First-principles data

According to HSE06+D3(BJ), C₁₂H₁₆NiO₂S₈ (P-1) has a calculated E_g^dir of 0.957 eV and a hole conductivity effective mass (directional harmonic mean) of 1.312 m_e.

According to GW (G0W0 from HSE06), NaGaCl3Br (Cm) (-3.6% uniaxial strain along [010], other dimensions held) has a calculated E_g^dir of 7.206 eV.

At the PBEsol0 level, AuInGeSe₂S₂ (C2) (uniaxial strain ε = +1.6% along [100]) shows a calculated E_g^dir of 2.318 eV.

According to PBEsol+D3(BJ), CsAgBr₂ (P4/nmm) has a calculated E_g^dir of 2.581 eV.

At the rSCAN level, Ba₃Ti₂O₇ (Imm2) shows a calculated E_g^dir of 2.627 eV.

At the evGW0@r2SCAN level, In2O3 (Cmc21) (+1.5% biaxial strain in the (001) plane) shows a calculated E_g^dir of 2.852 eV. As measured, unstrained In2O3 (Ia-3) has an optical gap of 3.7 eV.

According to DFT (PBEsol), CaCd₂AsSb (P3m1) (remark: doubtful: the gap is so narrow that the bands may be crossed or inverted) has a calculated E_g^dir of 0.028 eV.

According to AM05+U, ScF₃ (P6₃/mmc) has a calculated E_g^dir of 5.125 eV.

At the LDA+U level, SrPbSSe (R3m) shows a calculated E_g^dir of 1.453 eV.

At the HSEsol level, Al₆NP₄As (P3m1) shows a calculated E_g^dir of 0.977 eV.

At the HSE06 hybrid DFT level, zinc-blende BeSe shows a calculated E_g^dir of 5.525 eV. When it is measured, the smallest direct gap is 5.5 eV (zincblende, direct gap at zone centre).

According to r2SCAN meta-GGA, MgCdZn4O6 (P3) (-3% biaxial strain in the (0001) plane) has a calculated E_g^dir of 1.313 eV.

At the optB88-vdW level, CaAu₂SiSe₄ (I222) shows a calculated E_g^dir of 1.585 eV.

According to DFT (PBEsol), InGaZnO₄ (R3m) has a calculated E_g^dir of 1.149 eV. Experimentally, InGaZnO4 (R-3m) has a band gap of 3.5 eV (single crystal).

At the HSE06 hybrid DFT level, LiBC₄N₄ (P-43m) shows a calculated E_g^dir of 8.166 eV, a G_H of 6.79 GPa, a VRH Young's modulus of 18.89 GPa, an elastic stiffness coefficient c11 of 33.67 GPa, an elastic stiffness coefficient c12 of 26.12 GPa and an elastic stiffness coefficient c44 of 10.06 GPa.

At the rVV10 level, scheelite-type SrMoO₄ shows a calculated E_g^dir of 3.577 eV.

At the GFN1-xTB (tight binding) level, WMo3Se8 (P-6m2) (remark: doubtful: it relaxed to a cell whose proportions differ from the given one's by over 8%) shows a calculated E_g^dir of 1.149 eV.

According to HSE12, TiSn₃SSe₇ (P3m1) has a calculated E_g^dir of 1.303 eV.

At the TASK level, C₁₈H₁₅IF₃NO (P1) shows a calculated E_g^dir of 4.239 eV.

At the HSE06 hybrid DFT level, Ir₂SbAsS₂ (P2₁) (under +4.5% shear between [100] and [010]) shows a calculated E_g^dir of 2.351 eV, a strain energy of 10.32 meV atom⁻¹ and a shear stress component of 4.243 GPa.

At the HSE06 hybrid DFT level, LuF₃ (Pmmn) (in the unit cell of LaF₃) shows a calculated E_g^dir of 7.925 eV and a hole conductivity effective mass (directional harmonic mean) of 2.344 m_e.

According to DD-r2SCANH, ordered Ga₀.₅Al₀.₅Se (P-6m2) (-2% biaxial strain parallel to (0001)) has a calculated E_g^dir of 3.261 eV and a median of the optical transition energies of 6.459 eV.

According to optB88-vdW, Li₂ZnBr₂I₂ (P1) (uniaxial strain ε = -1% along [010]) has a calculated E_g^dir of 3.307 eV.

At the RS-DDH level, Ag₂TiCl₆ (R-3) (in the unit cell of Ag₂ZrCl₆) shows a calculated E_g^dir of 3.077 eV.

At the r2SCAN+rVV10 level, C₄H₉N₇ (P2₁/m) (pressurized to 4 GPa) shows a calculated E_g^dir of 4.958 eV.

According to HSE06 hybrid DFT, MgHg₂Cd₂Te₅ (R3m) (in the unit cell of MgHg₂Zn₂Te₅) has a calculated E_g^dir of 1.106 eV.

According to GFN1-xTB (tight binding), CSi₅ (R32) has a calculated E_g^dir of 0.505 eV.

At the r2SCAN meta-GGA level, MgSnZnSe₃ (P3m1) (in the unit cell of CdSnZnSe₃) (remark: doubtful: the gap is so narrow that the bands may be crossed or inverted) shows a calculated E_g^dir of 0.913 eV.

According to HSE06 hybrid DFT, RbScTe₂ (R-3m) has a calculated E_g^dir of 2.285 eV and a hole conductivity effective mass (directional harmonic mean) of 0.308 m_e.

According to HSE06 hybrid DFT, Al₆N₅As (R3) (+0.5% biaxial strain parallel to (0001)) has a calculated E_g^dir of 3.172 eV, a hole conductivity effective mass (directional harmonic mean) of 0.858 m_e, a strain energy of 0.699 meV atom⁻¹ and an average in-plane stress (tensile positive) of 1.923 GPa.

At the DD-r2SCANH level, H₈TiN₂F₆ (P-3m1) (pressurized to 2 GPa) shows a calculated E_g^dir of 10.24 eV and a median of the optical transition energies of 18.67 eV.

At the GW (G0W0 from HSE06) level, Föppl-structure LiO (-4.5% biaxial strain parallel to (10-10)) shows a calculated E_g^dir of 7.080 eV. In the lab, unstrained LiO (P63/mmc) shows an optical gap of 3.0 eV (powder, 295 K, UV/Vis diffuse reflectance).